Calculated properties

crystal & space group & case & experimental value & theory & remark & result \\
\hline
orthorhombic CaGe2O5 & - & - & a = 7.306, b = 8.268, c = 5.714 Å (single crystal, 298 K, single-crystal X-ray diffraction, on the paper's own axes) & DFT-HSE06 & - & lattice constant a 7.344 Å; lattice constant b 8.274 Å; lattice constant c 5.716 Å \\
SnAu2F8 & P-1 & - & - & r²SCAN+D3(BJ) & - & lattice constant a 5.052 Å; lattice constant b 5.726 Å; lattice constant c 6.041 Å; density 6.907 g/cm³; mean distance to the nearest neighbour 1.940 Å; mean spacing of the layers 4.301 Å \\
Ga4P3As & Cc & - & - & DFT-r2SCAN & - & lattice constant a 7.761 Å; lattice constant b 13.44 Å; lattice constant c 7.478 Å \\
Hf2Ru6C & Fm-3m & - & - & DFT-r2SCAN & - & lattice constant a 7.965 Å; density 12.82 g/cm³; mean distance to the nearest neighbour 2.218 Å; shortest distance between two atoms 2.047 Å \\
tau-manganese aluminum & - & point defect Nb_Al, 6.25% Nb-doped & - & DFT-r2SCAN & - & lattice constant a 2.749 Å; lattice constant c 3.574 Å; mean distance from the doped site to its 12 nearest neighbours 2.704 Å; change in volume per atom 0.881 % \\
BaPdS6 & P-1 & - & - & DFT-HSE06 & - & lattice constant a 5.631 Å; lattice constant b 5.952 Å; lattice constant c 7.738 Å; density 3.004 g/cm³; mean distance to the nearest neighbour 2.213 Å; mean distance from Pd to its 4 nearest neighbours 2.360 Å \\
BaSr2Hf3O9 & P4/mmm & Ta substituting for Hf (site 1 of 2), 1 in 6 & - & DFT-r2SCAN & - & lattice constant a 4.120 Å; lattice constant c 12.38 Å; mean distance from the doped site to its 6 nearest neighbours 2.020 Å; change in volume per atom -1.068 % \\
cadmium germanium diphosphide chalcopyrite & - & point defect S_P, 1 out of 16 & - & DFT-r2SCAN & - & lattice constant a 5.759 Å; lattice constant c 10.92 Å; mean distance from the doped site to its 4 nearest neighbours 2.541 Å; change in volume per atom 0.745 % \\
γ-gallium monoselenide & R3m & point defect Re_Ga (site 2 of 2), 12.5% Re-doped & - & r²SCAN+rVV10 & doubtful: the run may have ended in a false, metastable or unconverged electronic or spin state & lattice constant a 3.770 Å; lattice constant c 23.81 Å; mean distance from the doped site to its 4 nearest neighbours 2.401 Å; change in volume per atom -0.416 % \\
MnPd6Ni & P4/mmm & point defect Fe_Ni, 1 out of 4 & - & DFT-r2SCAN & - & lattice constant a 3.872 Å; lattice constant c 7.747 Å; mean distance from the doped site to its 12 nearest neighbours 2.722 Å; change in volume per atom 0.502 % \\
Pd3Te2 & Cmcm & point defect Pt_Pd (9-fold site), 16.7% Pt-doped & - & DFT-r2SCAN & - & lattice constant a 3.906 Å; lattice constant b 12.72 Å; lattice constant c 7.992 Å; mean distance from the doped site to its 9 nearest neighbours 2.854 Å; change in volume per atom 0.105 % \\
Zr6Bi2As & P31m & point defect In_Bi, 1 out of 6 & - & DFT-r2SCAN & - & lattice constant a 7.704 Å; lattice constant c 3.928 Å; mean distance from the doped site to its 9 nearest neighbours 3.034 Å; change in volume per atom -0.516 % \\
Ni2Mo3O8 & P63mc & - & a = 5.747, c = 9.863 Å (15 K, neutron powder diffraction) & DFT-r2SCAN & doubtful: a label or description may not fit the structure that was computed & lattice constant a 5.755 Å; lattice constant c 10.12 Å \\
HfSHBr & - & point defect In_Hf in a sheet, 1 out of 9 & - & DFT-r2SCAN & - & lattice constant a 3.546 Å; height between the outermost atoms 3.720 Å; mean distance from the doped site to its 3 nearest neighbours 2.396 Å; change in area per atom 1.327 % \\
BaRh3Ge2 & P6/mmm & - & - & DFT-r2SCAN & - & lattice constant a 5.867 Å; lattice constant c 3.681 Å; density 8.948 g/cm³; mean distance to the nearest neighbour 2.649 Å; mean distance from Ba to its 20 nearest neighbours 3.462 Å \\
SrRh2B2 & Fddd & point defect Ta_Sr, 1 out of 8 & - & DFT-r2SCAN & - & lattice constant a 6.091 Å; lattice constant b 9.304 Å; lattice constant c 10.44 Å; mean distance from the doped site to its 24 nearest neighbours 3.321 Å; change in volume per atom -1.911 % \\
RuIr2NiAl4 & P4mm & point defect Cu_Ir (14-fold site), 1 out of 8 & - & DFT-r2SCAN & - & lattice constant a 2.984 Å; lattice constant c 11.64 Å; mean distance from the doped site to its 14 nearest neighbours 2.741 Å; change in volume per atom -0.062 % \\
Ag₂GeK₂S₄ & Fddd, No. 70 & substitutional Rb on the K site, 1 out of 8 & - & DFT-r2SCAN & - & lattice constant a 6.375 Å; lattice constant b 13.42 Å; lattice constant c 21.21 Å; mean distance from the doped site to its 17 nearest neighbours 3.786 Å; change in volume per atom 0.904 % \\
Co3Zn & P-6m2 & - & - & DFT-r2SCAN & - & lattice constant a 2.528 Å; lattice constant c 8.195 Å \\
ScZr5Zn4 & P4/mmm & - & - & DFT-r2SCAN & - & lattice constant a 3.301 Å; lattice constant c 17.89 Å \\
Mg3Cd3Zn2S8 & P-4 & point defect Ag_Mg (site 1 of 2), 1 out of 6 & - & DFT-r2SCAN & - & lattice constant a 5.640 Å; lattice constant c 11.48 Å; mean distance from the doped site to its 4 nearest neighbours 2.502 Å; change in volume per atom 0.059 % \\
AlSI & Pmn21 & - & - & r²SCAN+D3(BJ) & - & lattice constant a 3.816 Å; lattice constant b 9.087 Å; lattice constant c 5.142 Å; density 3.463 g/cm³; mean distance to the nearest neighbour 2.344 Å; mean distance from Al to its 4 nearest neighbours 2.344 Å \\
Sr5As3 & P63/mcm & point defect Ca_Sr (3-fold site), 1 out of 20 & - & DFT-r2SCAN & - & lattice constant a 8.986 Å; lattice constant c 7.287 Å; mean distance from the doped site to its 3 nearest neighbours 3.038 Å; change in volume per atom -0.743 % \\
La2CoPdC & P4/mmm & - & - & DFT-r2SCAN & - & lattice constant a 5.318 Å; lattice constant c 3.597 Å \\